Computed values

| crystal | space group | case | experimental value | functional | remark | highest Γ-point phonon frequency [cm^-1] |
|---|---|---|---|---|---|---|
| MgSnPAs | I212121 | - | - | PET-OMAD-S (machine-learned potential) | without LO-TO splitting | 335 |
| AgZr3 | I4/mmm, no. 139 | on the lattice of MgZr3 | - | r²SCAN | without LO-TO splitting | 171 |
| Kr | P6_3/mmc, no. 194 | at 3 GPa | - | vdW-DF3-opt1 | without LO-TO splitting | 110 |
| BiSbO4 | Cmc2_1, no. 36 | - | BiSbO4 (C2/c): highest zone-centre phonon 783 cm⁻¹ (powder, Raman) | PBEsol | without LO-TO splitting | 769 |
| BeCu2Cl4 | I-42m, no. 121 | at 4 GPa | - | GFN1-xTB (tight binding) | without LO-TO splitting | 573 |
| MoV4 | I4/m | on the lattice of MoFe4 | - | MACE-MPA-0 (machine-learned potential) | without LO-TO splitting | 339 |
| ZnPbP2 | I-42d, no. 122 | - | - | vdW-DF2 | without LO-TO splitting | 283 |
| CsPbBiF6 | P312, no. 149 | - | - | PBEsol | without LO-TO splitting | 408 |